- PbSi5 in C2/m, ε_biax = +2% in the (010) plane: PBEsol lattice constant a 17.89 Å, lattice constant b 3.937 Å, lattice constant c 8.162 Å, density 4.124 g/cm³, mean distance to the nearest neighbour 2.409 Å, shortest distance from Pb to its first shell of neighbours 2.632 Å
- Ba2TiSnO6 in Pmm2, at 12 GPa: PBE lattice constant a 4.021 Å, lattice constant b 8.004 Å, lattice constant c 4.045 Å, density 6.853 g/cm³, mean distance to the nearest neighbour 2.123 Å, shortest distance from Sn to its first shell of neighbours 2.010 Å
- Pb2TiSnO6 in I4mm: PBEsol lattice constant a 5.652 Å, lattice constant c 8.083 Å, density 8.706 g/cm³, mean distance to the nearest neighbour 2.073 Å
- trigonal platinum dibismuthide in P31m, ε_biax = -2% in the (0001) plane: PBE lattice constant a 6.544 Å, lattice constant c 6.481 Å, density 12.71 g/cm³, mean distance to the nearest neighbour 2.821 Å, shortest distance from Pt to its first shell of neighbours 2.787 Å, longest distance from Pt to its first shell of neighbours 2.945 Å [lab value: unstrained PtBi2 (pyrite, Pa-3): density 13.526 g/cm³ (298 K); unstrained PtBi2 (trigonal layered, noncentrosymmetric P31m): a = 6.571, c = 6.171 Å (single crystal, single-crystal X-ray diffraction)]
- Ru3SiGe4 in P3m1: r²SCAN lattice constant a 3.898 Å, lattice constant c 10.74 Å, density 7.303 g/cm³, mean distance to the nearest neighbour 2.428 Å, shortest distance from Si to its first shell of neighbours 2.399 Å, longest distance from Si to its first shell of neighbours 2.583 Å
- GeSi3O8 in C2, +1.2% uniaxial strain along [010]: PBEsol lattice constant a 7.110 Å, lattice constant b 7.196 Å, lattice constant c 7.016 Å, density 2.636 g/cm³, mean distance to the nearest neighbour 1.633 Å, shortest distance from O to its first shell of neighbours 1.619 Å
- PbRuO3Se in Amm2: PBEsol lattice constant a 3.371 Å, lattice constant b 6.487 Å, lattice constant c 8.557 Å, density 7.724 g/cm³, mean distance to the nearest neighbour 2.075 Å
- Co2Pd2Mn in R3m, ε_biax = +2.4% in the (0001) plane: PBEsol lattice constant a 2.732 Å, lattice constant c 30.64 Å, density 9.699 g/cm³, mean distance to the nearest neighbour 2.502 Å, shortest distance from Co to its first shell of neighbours 2.398 Å, longest distance from Co to its first shell of neighbours 2.732 Å
- ordered Zn0.25Cd0.75O in P-43m, ε_biax = +1% in the (111) plane: PBE lattice constant a 5.027 Å, density 6.102 g/cm³, mean distance to the nearest neighbour 2.099 Å, shortest distance from Zn to its first shell of neighbours 2.018 Å, longest distance from Zn to its first shell of neighbours 2.022 Å, strain normal to the (111) plane -1.016 %
- ordered Sc0.4In0.4Al0.2N in I4mm, ε_[001] = +0.8%, uniaxial: PBE lattice constant a 3.200 Å, lattice constant c 22.79 Å, density 5.931 g/cm³, mean distance to the nearest neighbour 2.164 Å, shortest distance from N to its first shell of neighbours 2.062 Å, longest distance from N to its first shell of neighbours 2.605 Å
- ordered In0.5Ga0.5Se in P-3m1, ε_biax = -1.2% in the (0001) plane: PBE+D3(BJ) lattice constant a 3.847 Å, lattice constant c 16.52 Å, density 5.372 g/cm³, mean distance to the nearest neighbour 2.561 Å, shortest distance from Ga to its first shell of neighbours 2.503 Å, longest distance from Ga to its first shell of neighbours 2.620 Å
- ordered RuCl1.5Br1.5 in Amm2, ε_[100] = +1%, uniaxial: rev-vdW-DF2 lattice constant a 5.777 Å, lattice constant b 10.77 Å, lattice constant c 6.235 Å, density 4.691 g/cm³, mean distance to the nearest neighbour 2.419 Å, shortest distance from Ru to its first shell of neighbours 2.375 Å
- RuIrNiSi6 in I4mm, at a pressure of 4.5 GPa: r²SCAN lattice constant a 3.839 Å, lattice constant c 17.14 Å, density 6.843 g/cm³, mean distance to the nearest neighbour 2.367 Å, mean distance from the Ir site to its 8 nearest neighbours 2.436 Å
- HfTiO4 in P21/c: PBE lattice constant a 5.665 Å, lattice constant b 4.785 Å, lattice constant c 5.681 Å, density 6.828 g/cm³, mean distance to the nearest neighbour 1.989 Å, β of the conventional cell 113.5 ° [lab value: HfTiO4 (Pbcn): density 7.21 g/cm³]
- Ga3AlN4 in Cm, +2% biaxial strain in the (001) plane: PBE lattice constant a 12.01 Å, lattice constant b 3.260 Å, lattice constant c 5.504 Å, density 5.150 g/cm³, mean distance to the nearest neighbour 1.949 Å, shortest distance from Al to its first shell of neighbours 1.911 Å
- CdZnSeTe in P3m1, -1.5% uniaxial strain along [1-100]: PBE lattice constant a 4.320 Å, lattice constant c 7.168 Å, density 5.452 g/cm³, mean distance to the nearest neighbour 2.575 Å, shortest distance from Se to its first shell of neighbours 2.485 Å, longest distance from Se to its first shell of neighbours 2.678 Å
- Y3In2Al2GaN8 in Cm, ε_[100] = -2.4%, uniaxial: PBEsol lattice constant a 20.58 Å, lattice constant b 3.239 Å, lattice constant c 5.651 Å, density 6.483 g/cm³, mean distance to the nearest neighbour 2.179 Å, shortest distance from Al to its first shell of neighbours 2.073 Å
- MnNbSi2 in P21, ε_[010] = +1.6%, uniaxial: PBEsol lattice constant a 4.725 Å, lattice constant b 4.883 Å, lattice constant c 4.755 Å, density 6.180 g/cm³, mean distance to the nearest neighbour 2.387 Å, shortest distance from Mn to its first shell of neighbours 2.293 Å
- La2Y2Si3 in P-6m2, at a pressure of 4.5 GPa: r²SCAN lattice constant a 4.681 Å, lattice constant c 10.82 Å, density 4.366 g/cm³, mean distance to the nearest neighbour 2.722 Å, shortest distance from Y to its first shell of neighbours 2.703 Å, longest distance from Y to its first shell of neighbours 2.962 Å
- TaNb3S4Se4 in P3m1, +3.6% biaxial strain in the (0001) plane: PBE+D3(BJ) lattice constant a 3.485 Å, lattice constant c 23.97 Å, density 5.952 g/cm³, mean distance to the nearest neighbour 2.545 Å, shortest distance from Se to its first shell of neighbours 2.605 Å, longest distance from Se to its first shell of neighbours 2.635 Å
- B2 nickel monoaluminide, at a pressure of 10 GPa: r²SCAN lattice constant a 2.814 Å, density 6.387 g/cm³, mean distance to the nearest neighbour 2.437 Å, shortest distance from Ni to its first shell of neighbours 2.437 Å, longest distance from Ni to its first shell of neighbours 2.437 Å, change in volume -4.948 % [lab value: NiAl (B2 (CsCl type), Pm-3m) at ambient pressure: a = 2.887 Å (stoichiometric); NiAl (B2, Pm-3m) at ambient pressure: density 5.9 g/cm³ (approximate)]
- ReO3-type tungsten trioxide: r²SCAN lattice constant a 3.808 Å, density 6.973 g/cm³, mean distance to the nearest neighbour 1.904 Å [lab value: a = 3.772 Å (powder); WO3 (P21/c): density 7.16 g/cm³ (crystalline, approximate)]
- NiCdO4 in Amm2: PBE+D3(BJ) lattice constant a 3.693 Å, lattice constant b 3.052 Å, lattice constant c 11.49 Å, density 6.028 g/cm³, mean distance to the nearest neighbour 1.961 Å, shortest distance from O to its first shell of neighbours 1.898 Å
- Sr2V3Ir in P63/mmc: PBE lattice constant a 5.957 Å, lattice constant c 9.230 Å